Computed values

According to DFT (PBEsol), Ni5CuIn2 (space group R-3m) (remark: without LO-TO splitting) has an ω_max(Γ) of 240 cm⁻¹. At the DFT (PBEsol) level, Hf₂TiSiO₈ (space group P2/m) (remark: doubtful) shows an average electron effective mass of 1.25 mₑ. According to DFT (PBEsol), Ba₂CuO₃ (space group Immm) (-2.4% biaxial strain in the (001) plane) has a calculated electronic band gap of 0.0 eV. At the OFR2 level, IrSn2 (space group Fm-3m) shows an electronic density of states near the Fermi level (within about 0.2 eV) of 0.442 states/eV per atom and an avg. Fermi velocity vF of 7.532 10⁵ m/s. At the DFT (PBEsol) level, Cu₂CoCl₄ (space group I4̄2m) shows a maximum atom-resolved spin moment of 2.212 Bohr magnetons and a hole effective mass mh* harmonically averaged over directions of 1.751 mₑ. At the DFT (r2SCAN) level, V2TiMoS8 (space group Pmm2) (remark: doubtful: it includes the strain energy of another functional's geometry) shows a formation energy per atom of -1.1 eV/atom. At the PET-OMat-S (machine-learned potential) level, Y₃GaSe₄S₂ (space group P1) (+3.6% biaxial strain in the (001) plane) shows a volume of 26 Å³/atom. According to vdW-DF2, Zr₂Ir (space group I4/mcm) has an electronic density of states near the Fermi level (within about 0.2 eV) of 1.107 states/eV per atom. At the HSE06+D3 level, C₅H₉Cl₄Hg₂NO₂ (space group P1) shows a volume of 14 Å³/atom. When C5H9Cl4Hg2NO2 (P1) is measured, the volume is 13.73 Å³/atom (293 K, diffraction). According to PBEsol+DMFT, Fe₂Pd₅ (space group C2/c) has a max. long-lived d moment (PM state) of 2.935 Bohr magnetons and a largest instantaneous d-shell moment m_inst of 3.051 Bohr magnetons. At the DFT (PBEsol) level, Sc₂Ni₉Ga (space group P4/mmm) (+1.2% biaxial strain in the (001) plane) shows an electronic density of states near the Fermi level (within about 0.4 eV) of 0.997 states/eV per atom, a near-EF spin polarization of -19.26 %, a maximum atom-resolved spin moment of 0.288 Bohr magnetons, a strain-induced change in total energy of 1.833 meV atom⁻¹ and an average in-plane stress (σxx + σyy)/2 (tensile > 0) of 2.070 GPa. At the rVV10 level, 2,5-dithiobiurea (space group P2₁/c) shows an average electron effective mass of 3.08 mₑ. At the hybrid DFT (HSE06) level, kesterite copper zinc germanium sulfide shows a c13 of 62.11 GPa, a c33 of 107.5 GPa, a c44 of 48.79 GPa, a Poisson's ratio (Voigt–Reuss–Hill average) of 0.298, a speed of sound (longitudinal, polycrystalline) of 5.341 km s⁻¹ and a shear sound speed (polycrystalline) of 2.866 km s⁻¹. According to DFT (PBEsol), GaAl4N2P3 (space group R3m) (+0.8% biaxial strain in the (10-10) plane) has a volume of 16 Å³/atom. At the hybrid DFT (HSE06) level, TaSnSe₂ (space group P6₃/mmc) (remark: without LO-TO splitting) shows an ω_max(Γ) of 288 cm⁻¹. At the r²SCAN+rVV10 level, Bi₄SSeTe₄ (space group R3m) (-1% uniaxial strain along [11-20]) shows a volume of 32 Å³/atom. According to DFT (PBEsol), LaCoZn (space group P6̄2m) has an electronic density of states near the Fermi level (within about 0.2 eV) of 0.680 states/eV per atom. At the r²SCAN+D4 level, Te₃As₄ (space group R3̄m) (+1.2% biaxial strain in the (0001) plane) (remark: doubtful: the average over energy may be far from the value at the Fermi level itself, and can even change the other way) shows an electronic density of states near the Fermi level (within about 0.2 eV) of 0.083 states/eV per atom. According to MACE-MPA-0 (machine-learned potential), Fe2Si (space group P-62m) has a volume of 11 Å³/atom. At the PET-OMAD-S (machine-learned potential) level, TaAs (space group Fm-3m) shows a compression modulus of 165 GPa. According to BEEF-vdW, SnCu3O4 (space group Pmm2) (remark: doubtful: it includes the strain energy of another functional's geometry) has an E − E(I4̄2m ordering) of 11.76 meV atom⁻¹. According to HSEsol+SOC, NbMo5 (space group Cmmm) has an electronic density of states near the Fermi level (within about 0.2 eV) of 0.425 states/eV per atom. According to RPA@r²SCAN, TaCu₂Al (space group P6₃/mmc) has a formation energy per atom of 0.0 eV/atom. According to MACE-MPA-0 (machine-learned potential), MgCdZn2O4 (space group I-4m2) has a volume of 11 Å³/atom. At the r²SCAN+D3(BJ) level, SnSe2 (space group P21/c) shows a volume of 32 Å³/atom. Experimentally, SnSe2 (P-3m1) has a volume of 25.74 Å³/atom (diffraction). According to r²SCAN+D3(BJ), AsS2 (space group C2/m) (+2% uniaxial strain along [010], other dimensions held) has a calculated lowest direct band-gap energy E_dir of 1.680 eV. At the PET-OMat-S (machine-learned potential) level, Ag₂CeN₂ (space group P3̄m1) shows a volume of 15 Å³/atom. According to EAM (force field), WPd₈ (space group I4/mmm) has a lowest zone-center optical phonon frequency (negative if imaginary) of 99.90 cm⁻¹. According to WC, BeOsSi (space group I4mm) has a calculated lowest direct band-gap energy E_dir of 1.472 eV. According to sX-LDA, Ag₂ZnSiS₂Te₂ (space group C2) has a calculated electronic band gap of 0.4 eV. At the HSEsol level, LiSr2AuO4 (space group P4/mmm) (+2% biaxial strain in the (001) plane, other dimensions held) shows a calculated electronic band gap of 2.9 eV. At the DFT (PBEsol) level, Ga₂Mg₅Bi (space group I4/mmm) shows an electronic density of states near the Fermi level (within about 0.2 eV) of 0.413 states/eV per atom.